| Formula | Symmetry | Case | experimental value | Theory | Result |
|---|---|---|---|---|---|
| PdIn2 | I4/mmm | (010) surface, 7.3 Å film | - | r²SCAN | surface energy σ 0.69 J/m² |
| δ1-MoN | - | - | MoN (P63mc): volume = 10.01 Å³/atom (diffraction) | r²SCAN | mean atomic volume 10.1 Å^3/atom |
| Rh2O3(II)-type In2O3 | - | - | In2O3 (R-3c): volume = 12.61 Å³/atom (diffraction) | GGA-PBEsol | mean atomic volume 12.3 Å^3/atom |
| W2GeSi3 | Cmmm | (010) surface, 4.0 Å film | - | GGA-PBEsol | surface energy σ 2.37 J/m² |